Simulation summary

Within PET-OMAD-S (machine-learned potential), Co<sub>2</sub>GeSi (P2<sub>1</sub>) (under biaxial strain of -1.6% in the (100) plane) is found to have a V/N of 11.0 Å^3/atom.
TlGaSTe (Pm) was studied in PET-OMat-S (machine-learned potential) (remark: doubtful: it relaxed to a cell whose proportions differ from the given one's by over 8%), where its V/N equals 30.6 Å^3/atom.
NbMo (Cmmm) was studied in rSCAN, where its V/N equals 16.8 Å^3/atom.
Within DFT (PBE), NiAs-type MoN (P63/mmc) is found to have a V/N of 10.0 Å^3/atom. In the lab, MoN (P63mc) shows a volume of 10.01 Å³/atom (diffraction).